DFT results

## LiCsTeBr4Cl2 (C2), 8 GPa
HSE06 results
remark: doubtful
electron effective mass: 1.13 electron masses

## Ti2PBi (P6_3/mmc)
vdW-DF2 results
volume: 20.5 Å³ per atom

## ordered InTe0.5Se0.5 (P6_3mc)
evGW0@r2SCAN results
theoretical smallest direct gap: 1.132 eV

## W3Ta2N5 (Amm2), under biaxial strain of -1% in the (001) plane
r2SCAN results
density of states within about 0.2 eV of the Fermi level: 0.354 states/eV per atom
energy relative to the unstrained cell: 5.623 meV/atom
mean in-plane stress, positive in tension: -8.489 GPa

## InCs2H4F (P4/mmm)
vdW-DF results
theoretical smallest direct gap: 1.661 eV

## YGe (P63/mmc), started as NiAs type
r2SCAN results
density: 5.170 g/cm³
mean distance to the nearest neighbour: 2.987 Å
lattice constant a: 3.922 Å
lattice constant c: 7.790 Å
shortest distance from Y to another atom: 2.987 Å

## Zn2Cd4MgTe7 (Imm2), -2% strain applied along the [100] axis
r2SCAN results
volume: 32.8 Å³ per atom

## NbSe2Cl2, sheet, +2% in-plane uniaxial strain perpendicular to the shortest lattice vector, other dimensions fixed
r2SCAN results
electron effective mass: 1.48 electron masses

## IrRuNb2O8 (Imm2), under biaxial strain of +1.5% in the (001) plane
TPSS results
magnetic moment: 0.08 μB per atom

## IrTiO4 (Cmmm)
SevenNet-l3i5 (machine-learned potential) results
energy relative to the I41md order: -2.741 meV/atom

## MgSb2O6 (P-31m)
HSE06 results
theoretical smallest direct gap: 4.336 eV
expt.: MgSb2O6 (P42/mnm): optical gap 4.3 eV (powder, optical)

## GaNiCoTa (F-43m)
PBEsol+DMFT results
largest lasting moment of a d shell in the paramagnet: 0.367 μB
largest instantaneous moment of a d shell: 1.445 μB
mass enhancement of the quasiparticles: 1.406

## Hg3BeS4 (P-43m)
r2SCAN results
hole mass (harmonic mean over directions): 0.886 m_e
shear modulus (Hill average): 22.60 GPa
Young's modulus (Hill average): 60.94 GPa
elastic constant C11: 85.39 GPa
elastic constant C12: 57.54 GPa

## RuNb7 (Im-3m), +1.5% strain applied along the [001] axis
HISS results
volume: 17.2 Å³ per atom

## MoNbBa2O6 (Fm-3m), 5 GPa
r2SCAN results
remark: not the ground state; doubtful
volume: 13.4 Å³ per atom

## PtPd2Ti3Ge2Si (Amm2), +1% strain applied along the [001] axis
OFR2 results
theoretical band gap: 0.00 eV